Q: What does HSE06+D3 give for C₁₈H₁₂N₄ in P1̄ (P = 0.5 GPa)?
A: The calculated energy gap is 2.28 eV.

Q: What does AM05 give for strontium sulphite in P2₁/m?
A: The calculated energy gap is 4.42 eV.

Q: What does LDA give for HfTiNbGe in P4mm?
A: The calculated energy gap is 0.00 eV.

Q: What does HSE06 give for Y₂IrCu₃ in R3̄m?
A: The calculated energy gap is 0.00 eV.

Q: What does HSE06 give for Sr4Ga6O12S in I-43m (+0.75% biaxial strain in the (001) plane)?
A: The calculated energy gap is 3.78 eV.

Q: What does LDA give for AsSbSeTe₂ in C2 (P = 4 GPa)?
A: The calculated energy gap is 0.00 eV.

Task: estimate the HSE06+D3 result for C6H4Br2S in P21/c (at 1 GPa).
Answer: calculated energy gap 3.51 eV

Q: What does PBE0 give for Pb2Y2ZnW2O12 in R-3 (+1% biaxial strain in the (0001) plane)?
A: The calculated energy gap is 4.46 eV.

Q: What does AM05 give for Y₃NiLiCuAl₃ in P6̄2c?
A: The calculated energy gap is 0.00 eV.

Q: What does MS-PBEl give for Zr₂RuPt₃Si₄ in P4̄m2 (P = 20 GPa)?
A: The calculated energy gap is 0.00 eV.

Q: What does LDA give for Ba₄BiO₆ in R3̄c?
A: The calculated energy gap is 0.00 eV.

Q: What does r²SCAN give for Na2BeSnP2 in P3m1?
A: The calculated energy gap is 1.17 eV.

Task: estimate the HSE06+D3(BJ) result for CuInTe2 in Pm.
Answer: calculated energy gap 0.72 eV
In experiments on CuInTe2 (I-42d), the band gap is 1.06 eV.

Q: What does r²SCAN give for CaCu₃InS₄ in Ama2?
A: The calculated energy gap is 0.92 eV.

Task: estimate the revPBE0 result for CsK₅As₂ in P3m1 (at the lattice parameters of CsK₅P₂).
Answer: calculated energy gap 1.41 eV

Task: estimate the HSE06 result for C₁₈H₄I₄N₄S₄ in P1̄ (P = 6 GPa).
Answer: calculated energy gap 1.76 eV